Calculated properties

crystal; symmetry; system; functional; remark; result; expt.
tetragonal TiBa₃O₅; I4/mcm; -; r2SCAN0; -; "calculated direct band gap 5.19 eV; mass density 5.71 g/cm^3; energy relative to competing phases -6 meV/atom"; -
epsilon-Ti2N; P42/mnm; -; phonons alone in r2SCAN, at 300 K; -; "electron MFP at 300 K (r²SCAN, incl. SOC correction if any) 5.9 nm; ρ_ph(300 K) 22.93 μΩ·cm"; -
NaTaO3; R-3c; (02-21) surface; r²SCAN; -; surface energy γ 1.28 J m-2; -
C15 Zn₂Zr; -; -; r²SCAN; -; average volume per atom 16.6 A^3/atom; volume 16.86 Å³/atom (diffraction)
Ag2HgSiSe3S; Cm; temperature: 300, carriers: electrons, doping: 19; r²SCAN; -; "AMSET-calculated n-type mobility at 300 K along the axis with the second-highest mobility 223 cm2/V·s; relative contribution of polar optical phonons to electron scattering in the pure crystal at 300 K 92 %; polar optical phonon scattering rate of electrons in the pure crystal at 300 K 54.3 per ps; μ_e (n = 10¹⁹ cm⁻³, 300 K, AMSET) 155 cm2/V·s; n-type electrical conductivity from AMSET at a carrier density of 10¹⁹ cm⁻³ and T = 300 K 248 S/cm; maximum n-type power factor along the best axis at 300 K (AMSET) 2.6 μW/(cm K²)"; -
cubic Hf₄BN₃; Pm-3m; -; r²SCAN; -; "transport spin polarization (negative if minority spins dominate) 0.00 %; smallest principal plasma frequency 5.73 eV; largest principal value of the plasma frequency tensor 5.73 eV; bulk resistivity times mean free path, ρ_0λ 12.0 10⁻¹⁶ Ω m²; resistivity–mean free path product along the most favorable axis 12.0 10⁻¹⁶ Ω m²; highest ρλ among the transport axes 12.0 10⁻¹⁶ Ω m²"; -
orthorhombic ZnCd₂S₃; Imm2; -; strained cells' stresses (r2SCAN+rVV10); -; longitudinal modulus C_L as entered in AMSET 96 GPa; -
orthorhombic NiHf₃N; Cmcm; -; the bands' velocities (r2SCAN, with PBEsol's spin-orbit correction); -; Drude plasma energy at the r2SCAN level, with any correction for the spin-orbit interaction 3.19 eV; -
Mn3Al2O8; C2/m; -; r2SCAN+U; the magnetic order is undecided; "maximum local magnetic moment 3.36 μB; magnetisation μ_0M 0.96 T; E(lowest non-FM order) − E(FM) 0.0 meV per magnetic atom"; -
CuAl3Sb2Te2; P-4m2; -; HSE06; -; average volume per atom 28.5 A^3/atom; -
tetragonal Pb₂Er₄C; I4/mmm; -; r2SCAN, with independent particles; -; "optical constant k of the film at 193 nm 2.25; index of refraction of the film at 193 nm 1.05"; -
Ga2SiS; I-42d; -; AMSET without the carriers' screening of phonons (r2SCAN's bands fitted to HSE06's, with spin-orbit coupling); -; "fraction of hole scattering due to polar phonons in the pure crystal at 600 K 88 %; p-type power factor anisotropy at 600 K (AMSET, best-axis peak over worst-axis value at the same doping) 1.2; p-type PF_max (AMSET, best axis, 600 K) 56.5 μW/(cm K²); σ (p = 10¹⁹ cm⁻³, 600 K, AMSET) 29 S/cm; hole mobility at p = 10¹⁹ cm⁻³ and 600 K (AMSET) 18 cm2/V·s"; -
MgIn2Bi; P4/mmm; -; r2SCAN+rVV10, with independent particles; -; "optical constant k of the film at 193 nm 1.89; index of refraction of the film at 193 nm 0.23"; -
cubic InAuMg; F-43m; -; r2SCAN, from the Fermi surface; -; average Drude plasma frequency 7.66 eV; -
monoclinic Y₂O₄; C2/m; (201) surface; r2SCAN+rVV10; -; surface energy γ 1.26 J m-2; -
ScNi2Al; Fm-3m; (110) surface, no spin; PBEsol; -; work function φ 3.96 eV; -
tetragonal InAgS₂; -; -; r2SCAN's bands fitted to HSE06's (with spin-orbit coupling); -; bandgap of the input band structure (HSE06 with SOC) 1.48 eV; -
rhombohedral YLa₃O₆; R-3; -; r²SCAN; -; net spin moment 0.00 μ_B/atom; -
tetragonal ZrOTe; P4/nmm; -; HSE06; -; calculated direct band gap 1.50 eV; -
orthorhombic CuPt₂Sr₂; Immm; -; r²SCAN; -; "minimum over directions of the r2SCAN phonon-limited resistivity ρ at 300 K 8.63 μΩ·cm; maximum-to-minimum directional resistivity ratio from the r²SCAN functional 2.53; phonon-limited resistivity at 77 K from the Ziman formula (r2SCAN) 2.68 μΩ·cm; phonon-limited temperature coefficient of resistivity α (r2SCAN, 300 K) 0.344 % per K; Drude mean free time of electrons at 300 K from the r2SCAN functional 22.0 fs; intraband plasma energy at the r2SCAN level 4.17 eV"; -
α-TiNBr; Pmmn; -; r2SCAN+D4; -; net spin moment 0.00 μ_B/atom; -
rhombohedral Cu₁₇Y₂; R-3m; -; r²SCAN; -; E_f -0.11 eV per atom; -
monoclinic ordered GeSe₀.₅S₀.₅; P2₁/m; -; AMSET without the carriers' screening of phonons (r2SCAN's bands fitted to HSE06's, with spin-orbit coupling); -; "AMSET-calculated hole mobility μ_h at 600 K 15 cm2/V·s; (S²σ)_max for hole doping (AMSET, T = 600 K) 20.9 μW/(cm K²); p-type Seebeck coefficient S (10¹⁹ cm⁻³, 600 K, AMSET) 455 μV K⁻¹; dimensionless figure of merit at 600 K, optimized over hole concentration, for an assumed phonon thermal conductivity 0.76; hole mobility μ_h at 600 K along the second-highest-mobility axis (AMSET) 14 cm2/V·s; Fröhlich scattering rate for holes in the pristine material at 600 K 115.1 per ps"; -
monoclinic V₃S₄; C2/m; -; r²SCAN; -; "TDDFT absorption depth at 30.4 nm 53.4 nm; TDDFT absorption depth at 58.4 nm 9.1 nm; reflectance at a wavelength of 30.4 nm from time-dependent density functional theory 0.13 %; reflectance at a wavelength of 58.4 nm from time-dependent density functional theory 27.7 %"; -